DFT results

At the r2SCAN level, Mg4Pt2In5 in P2/m shows a volume of 21.0 Å³ per atom. According to r2SCAN, PtPd<sub>4</sub>Ni in P2/m, No. 10 has a volume of 14.5 Å³ per atom. According to r2SCAN, Ba1 F6 In1 in #13 has a volume of 15.3 Å³ per atom. According to r2SCAN, YbFe2P2 in I4/mmm has a volume of 13.7 Å³ per atom. At the r2SCAN+rVV10 level, LiInBr2 in Pnma shows a volume of 27.2 Å³ per atom. According to r2SCAN, Al<sub>5</sub>Ti in P6<sub>3</sub>22, No. 182 has a volume of 16.0 Å³ per atom. According to r2SCAN, Ag<sub>8</sub>Mg<sub>3</sub>Ba<sub>3</sub> in Immm, No. 71 has a volume of 25.4 Å³ per atom. According to r2SCAN, ordered OsAs<sub>0.5</sub>P<sub>1.5</sub> in Pm, No. 6 has a volume of 15.3 Å³ per atom. At the r2SCAN level, Ba<sub>2</sub>Si<sub>2</sub>O<sub>5</sub>(OH)<sub>2</sub>·H<sub>2</sub>O in Fdd2, No. 43 shows a volume of 13.0 Å³ per atom. Measurements on YSnF7 (P21) find a volume of 14.43 Å³/atom (293 K, diffraction). At the r2SCAN level, YSnF7 in P21 shows a volume of 14.9 Å³ per atom. According to r2SCAN, MnSbS<sub>2</sub> in R-3m, No. 166 has a volume of 21.4 Å³ per atom. According to r2SCAN+rVV10, BiPdBaSb in Cmcm, No. 63 has a volume of 29.2 Å³ per atom.